InLuS2 in R-3m was studied in r2SCAN+rVV10, where its calculated band gap equals 0.9 eV. WV2O8 in Cmcm was studied in HSE06, where its calculated band gap equals 2.4 eV. Sr2ZrGe4O12 in P4/nbm was studied in HSE06, where its calculated band gap equals 4.9 eV. Within r2SCAN+D4, CuTe2 in R-3m is found to have a calculated band gap of 0.0 eV. Experiment gives CuTe2 (Pa-3) a band gap of 0 eV (a metal, no gap). BeSi4O9 in Aem2 was studied in r²SCAN, where its calculated band gap equals 6.5 eV. Within HSE06, NdCuO2 in R-3m (remark: 4f levels left out) is found to have a calculated band gap of 3.8 eV. Experimentally, it has an optical gap of 3.14 eV (powder). Within DD-r2SCANH with spin-orbit coupling, TiZnSiO5 in Cc is found to have a calculated band gap of 5.1 eV. Within r²SCAN, CoPtP in Pnma is found to have a calculated band gap of 0.0 eV. Within HSE06, SiC in Pmc21 is found to have a calculated band gap of 3.2 eV. Measurements on SiC (6H) find a band gap of 3.0 eV (indirect, approximate). MnZrSi in Pnma was studied in r²SCAN, where its calculated band gap equals 0.0 eV. Within HSE06, W2TeSe3 in P-6m2 is found to have a calculated band gap of 1.2 eV. Within r²SCAN, RuP2O6 in C2/c is found to have a calculated band gap of 1.9 eV. Within HSE06+D3, In7Te10 in R32 is found to have a calculated band gap of 1.7 eV. Ga3Co in P42/mnm was studied in HSE06, where its calculated band gap equals 0.0 eV. Experimentally, Ga3Co (P42/mnm) has a band gap of 0 eV (tetragonal, a metal, no gap). GaZn16Cd15PTe31 in Cm was studied in HSEsol, where its calculated band gap equals 1.7 eV. Within HSE06, Zn2Bi6Te4Se2S5 in P-3m1 is found to have a calculated band gap of 0.5 eV. Within HSE06, NASICON-type TlTi2P3O12 is found to have a calculated band gap of 4.1 eV. rock-salt AgF in Fm-3m was studied in HSE06, where its calculated band gap equals 1.3 eV. In experiments on it, the band gap is 2.8 eV (rocksalt, indirect). Within HSE06, ZrCuSiAs-type ZnLaAsO is found to have a calculated band gap of 1.3 eV. As measured, it has a band gap of 1.5 eV (tetragonal ZrCuSiAs-type, quoted from earlier work). Within HSE06, CaHfC3N6 in R3c is found to have a calculated band gap of 4.7 eV. K4BeAs2 in R-3m was studied in r2SCAN+rVV10, where its calculated band gap equals 1.3 eV. Sn4Pd2CdCaO12 in Pmmm was studied in r2SCAN+rVV10, where its calculated band gap equals 0.5 eV. DyNaO2 in I41/amd was studied in HSE06 (remark: 4f levels left out), where its calculated band gap equals 5.9 eV. Within HSE06, GaLa2N3 in C2/c is found to have a calculated band gap of 2.6 eV.